Calculated properties

Task: estimate the r2SCAN+rVV10 result for Na4SrSb2 [R-3m].
Answer: average volume per atom 29.4 A^3/atom

Task: estimate the r²SCAN result for B2 IrY [Pm-3m] (remark: the magnetic order is undecided).
Answer: magnetic moment per atom 0.00 Bohr magnetons per atom

Q: What does r2SCAN+rVV10 give for NaO5PTi [Cc]?
A: The average volume per atom is 11.1 A^3/atom.

Q: What does r2SCAN+rVV10 give for double perovskite Ba2O6ScTa?
A: The formation energy from the elements is -3.58 eV per atom.

Q: What does PBEsol give for YbAu [Pm-3m]?
A: The average linear CTE at room temperature from full quasi-harmonic PBEsol calculations is 18.1 ppm/K and the PBEsol percentage of the other modes' thermal expansion cancelled at room temperature by phonons that stiffen on expansion is 1 %.

Task: estimate the PBEsol with the coupling to phonons result for AgHf4Pt [P4/mmm].
Answer: Sommerfeld coefficient 10.72 mJ/(mol K²)

Q: What does r2SCAN+rVV10 give for tantala [C2/m]?
A: The average volume per atom is 13.7 A^3/atom.
In experiments on Ta2O5 (Pmmm), the volume is 12.73 Å³/atom (diffraction).

Q: What does rev-vdW-DF2 give for HNa3S [R-3c]?
A: The average volume per atom is 17.5 A^3/atom.

Q: What does HSE06 give for niobium tetrachloride [C2/m]?
A: The calculated minimum vertical gap between the valence and conduction bands is 2.07 eV.

Task: estimate the r2SCAN+rVV10 result for BiCa2N [Cmcm].
Answer: formation energy from the elements -0.90 eV per atom

Task: estimate the r²SCAN result for H6LuSrTc [P3m1].
Answer: formation energy from the elements -0.52 eV per atom

Q: What does HSE06 give for Ge2I6KRb [P1]?
A: The calculated band-gap energy is 2.27 eV.

Task: estimate the the Wannier-Mott model (on r2SCAN's masses and permittivity) result for defect chalcopyrite HgIn2Te4.
Answer: exciton Bohr radius (Wannier-Mott model) 72.0 angstrom and exciton binding energy in the hydrogenic Wannier model 0.011 eV

Task: estimate the Boltzmann equation in PET-OMat, on a structure that the potential relaxed and DFT didn't result for ErIO [P4/nmm] (temperature: 300).
Answer: average lattice thermal conductivity at room temperature from the Boltzmann transport equation with a machine-learned potential 4.31 W m⁻¹ K⁻¹, MLIP-BTE lattice thermal conductivity κL in the best-conducting direction at room temperature 6.38 W m⁻¹ K⁻¹, LTC in the most thermally resistive direction at room temperature from the phonon Boltzmann equation with MLIP force constants 0.17 W m⁻¹ K⁻¹, κph anisotropy ratio (max/min, 300 K, MLFF + BTE) 36.94, direction-averaged LTC in the isotopically pure limit at room temperature (MLP-based phonon BTE) 4.32 W m⁻¹ K⁻¹ and MLIP-BTE average phonon linewidth normalized by frequency at room temperature 2.6 %

Q: What does r²SCAN give for C7Nb6Zr2 [P4332]?
A: The formation energy from the elements is -0.79 eV per atom.

Q: What does r²SCAN give for Ba2SrWO6 [C2/m]?
A: The D_calc is 6.73 g/cm3, the energy relative to the most stable decomposition products is -37 meV atom⁻¹ and the cohesive energy of the solid is 6.08 eV per atom.